First-principles data

formula & symmetry & system & theory & remark & result & experimental value \\
\hline
LiFeHf$_{2}$O$_{6}$ & R3, rhombohedral & - & DFT-r2SCAN & - & maximum atom-resolved spin moment 4.069 Bohr magnetons & - \\
MgCo$_{5}$ & P-62m, hexagonal & cell parameters taken from MgRh$_{5}$ & DFT-PBEsol & doubtful: a control may not isolate what it is meant to, or may not be quite as described & maximum atom-resolved spin moment 1.815 Bohr magnetons & - \\
CrNiF$_{6}$ & R-3, rhombohedral & - & PBEsol+SOC & - & maximum atom-resolved spin moment 1.963 Bohr magnetons; largest absolute orbital contribution to an atom's magnetic moment 0.161 Bohr magnetons & - \\
CuSeO$_{3}$ & P-1, triclinic & - & PBEsol+SOC & not the ground state & maximum atom-resolved spin moment 0.568 Bohr magnetons; largest absolute orbital contribution to an atom's magnetic moment 0.061 Bohr magnetons & CuSeO3 (monoclinic, P21/c): ordered moment 0.46 μB (for Cu, 1.5 K, neutron diffraction) \\
Hg2Mn2S3Te & Pm & on the lattice of Pb2Mn2S3Te & DFT-r2SCAN & - & maximum atom-resolved spin moment 4.327 Bohr magnetons & - \\
MnIrCo$_{4}$ & F-43m, cubic & - & DFT-PBEsol & - & maximum atom-resolved spin moment 3.340 Bohr magnetons; Poisson's ratio (Hill) 0.309; longitudinal wave speed c$_{L}$ in a polycrystal 5.705 km s⁻¹; aggregate shear-wave velocity V$_{S}$ 2.999 km s⁻¹; Debye temperature from elastic wave velocities 440.4 K & - \\
NiSc$_{2}$SiO$_{6}$ & R-3, rhombohedral & - & DFT (LDA) & - & maximum atom-resolved spin moment 1.543 Bohr magnetons & - \\
VCdBr$_{4}$ & C2/m, monoclinic & - & PBEsol+SOC & - & maximum atom-resolved spin moment 2.599 Bohr magnetons; largest absolute orbital contribution to an atom's magnetic moment 0.014 Bohr magnetons & - \\
Ti$_{3}$Cr$_{2}$Si$_{2}$C$_{7}$ & R3m, rhombohedral & - & HISS & - & maximum atom-resolved spin moment 2.286 Bohr magnetons & - \\
VSnO$_{4}$ & Cmmm, orthorhombic & - & r²SCAN+D3(BJ)-ATM & - & maximum atom-resolved spin moment 0.882 Bohr magnetons & - \\
cubic Sr$_{2}$IrNiO$_{6}$ & - & - & rMGGAC & - & maximum atom-resolved spin moment 1.809 Bohr magnetons & - \\
Ba2NiTeO6 & Fm-3m & - & DFT-r2SCAN & not the ground state & maximum atom-resolved spin moment 1.719 Bohr magnetons & - \\